Computed values

Crystal  Space group  Case  experiment  Theory  Remark  Result
AlCl3  C2/m  -  -  PBE0  -  calculated E_g (direct) 7.422 eV
ordered In0.75Ga0.25Se0.75S0.25  P3m1  (0001) biaxial strain, ε = +1%  -  r2SCAN+D3(BJ)  -  unit-cell parameter a 3.951 Å; lattice parameter c 16.52 Å; ρ_calc 5.079 g/cc; mean nearest-neighbour distance 2.577 Å; shortest bond length from In to its first coordination sphere 2.540 Å; maximum distance from In to its first-shell neighbors 2.788 Å
willemite-II Si3N4  -  (001) biaxial strain, ε = +1%  -  GGA-PBEsol  -  strain-induced change in total energy 2.129 meV per atom; mean biaxial stress (tension positive) 3.578 GPa
ordered InTe0.5Se0.5  -  sheet, under an in-plane biaxial strain of +1%  -  HSE  -  ionization energy 5.6 eV
ZnS  R3m  -  ZnS (β, F-43m): band gap = 3.6 eV (0 K)  HSE  -  calculated E_g (direct) 3.511 eV
B2NP  Cm  -  -  SevenNet-0+D3(BJ) (machine-learned potential)  -  formation enthalpy -0.5 eV/atom
SbFeO2F2  C2/c  -  volume = 13.15 Å³/atom (293 K, diffraction)  GGA-PBEsol  -  mean atomic volume 13 A^3/atom
Sc6Co6NiAl16  Fm-3m  -  -  GGA-PBE  -  magnetization M 0.0 μB/atom
ordered KCl0.5Br0.5  R-3m  (0001) biaxial strain, ε = +1.5%  -  HSE06@PBE  -  calculated E_g (direct) 5.817 eV
ordered Mg0.25Zn0.75O  P3m1  uniaxial [0001] strain of +1%  Mg0.25Zn0.75O (alloy, wurtzite, P63mc): band gap = 3.8 eV (film, 300 K, optical absorption)  GGA-PBEsol  -  calculated E_g (direct) 1.084 eV
HfTaNb2Si4  Pmmm  at 20 GPa  -  GGA-PBE  -  electronic density of states near the Fermi level (within about 0.2 eV) 0.453 states/eV per atom
Sb4Se3Te3  -  sheet, +3% biaxial strain in its plane  -  GGA-PBEsol  -  m_h* (harmonic average over directions) 0.452 m0; strain-induced change in total energy 12.82 meV per atom; mean in-plane stress (σ_xx + σ_yy)/2 (negative in compression) 2.259 N/m
CsAu2Cl3  Cmcm  -  -  HSE06@PBE  -  calculated E_g (direct) 2.886 eV
Pb4C3Ge  Cm  -  -  GGA-PBEsol  -  electronic density of states near the Fermi level (within about 0.2 eV) 0.342 states/eV per atom
ordered BaZr0.5Ti0.5O3  Fm-3m  (001) biaxial strain, ε = +1.5%  -  GGA-PBEsol  -  mean atomic volume 14 A^3/atom
Hf2N2IBr  -  sheet  -  GGA-PBEsol  doubtful  ionization energy 5.3 eV